LaSb2 (space group Cmce), neutral H interstitial, 24-atom cell
functional: r²SCAN
remark: doubtful
N(E) within ~0.4 eV of EF: 0.282 states/eV per atom

GeO2 (space group P63/mmc)
functional: MACE-MPA-0+D3(BJ) (machine-learned potential)
V/N: 21.2 Å3/atom
experiment: GeO2 (P42/mnm): volume = 9.21 Å³/atom (diffraction)

PtCoAl (space group I4mm)
functional: PBEsol
V/N: 12.7 Å3/atom

HgS(10-10) slab (space group P6_3mc), 11.0 Å thin film
functional: PBE
electron affinity χ: 5.11 eV

Al5InN6 (space group C2/m)
functional: vdW-DF-cx
computed bandgap: 3.23 eV

ZrMoP (space group P-62m), (10-10) surface, 11.9 Å film
functional: PBE
remark: doubtful: it includes the strain energy of another functional's geometry
surface energy per unit area: 2.31 J m-2

La3ScO6 (space group R3)
functional: PBE
mass density: 5.783 g/cm^3
mean nearest-neighbour (NN) spacing: 2.232 Å
a: 6.031 Å
c: 15.25 Å
mean bond length at the La site for 6-fold coordination: 2.458 Å

VSnS4, sheet
functional: PBEsol
mean nearest-neighbour (NN) spacing: 2.397 Å
thickness t measured between outermost atomic centres: 2.869 Å
a: 3.404 Å
lattice parameter b: 6.214 Å
mean bond length at the S site for 3-fold coordination: 2.466 Å

TiTaSi4 (space group Amm2), Ge dopant on a Si site (site 3 of 4), doped with 12.5% germanium
functional: PBEsol
N(E) within ~0.4 eV of EF: 0.418 states/eV per atom

Sc5AlN6 (space group P2/m)
functional: r²SCAN
a: 5.450 Å
lattice parameter b: 3.140 Å
c: 7.690 Å
mass density: 4.237 g/cm^3
mean nearest-neighbour (NN) spacing: 2.197 Å
interaxial angle β in the conventional cell: 90.25 deg

TaNbSi(11-20) slab (space group P3m1), 8.4 Å thin film
functional: PBE
surface energy per unit area: 2.08 J m-2

LaC2 (space group Fmmm)
functional: r2SCAN+SOC
N(E) within ~0.4 eV of EF: 0.332 states/eV per atom

L10 PdNi(110) slab, 9.4 Å thin film
functional: PBEsol
mean nearest-neighbour (NN) spacing: 2.540 Å
extent of the slab's atomic coordinates along the surface normal: 7.613 Å
separation of the closest pair of atoms: 2.488 Å

CdHg5Te6 (space group P31m), neutral Hg-on-Te antisite (site 2 of 3), 36-atom cell, from the pure elements
functional: PBEsol
remark: doubtful
energy of formation: 1.54 eV

δ′-Ti2N (space group I41/amd)
functional: PBE
N(E) within ~0.4 eV of EF: 0.500 states/eV per atom

SnSi3Ge2C2 (space group Cm)
functional: PET-MAD-S 1.6 (machine-learned potential)
V/N: 16.5 Å3/atom

CuPt-ordered InGaAs2(11-20) slab (space group R3m), 10.4 Å thin film
functional: HSE06
computed minimum direct band gap: 1.472 eV
experiment: bulk Ga0.5In0.5As (alloy, F-43m): band gap = 0.75 eV

β-LuAlB4
functional: PBEsol
ΔHf: -0.52 eV atom⁻¹

TaMoSSe3 (space group P3m1), neutral Se vacancy (site 2 of 3), supercell of 24 atoms
functional: rev-vdW-DF2
remark: doubtful
N(E) within ~0.4 eV of EF: 0.516 states/eV per atom

Y2GaSn2As(010) slab (space group Amm2), 6.6 Å thin film
functional: PBEsol
N(E) within ~0.2 eV of EF: 0.710 states/eV per atom

LaYO3(11-20) slab (space group P3m1), 3.8 Å thin film
functional: PBEsol
computed minimum direct band gap: 3.201 eV

Na3Ag2Cl5 (space group Immm), neutral native Na interstitial, 30-atom cell, chemical potentials of the pure elements
functional: revPBE
remark: doubtful: it includes the strain energy of another functional's geometry
energy of formation: 0.66 eV

BaFe2PAs (space group I4mm)
functional: PBE
V/N: 19.0 Å3/atom

CsNa2BO3 (space group Pmmn)
functional: HSEsol
computed bandgap: 4.79 eV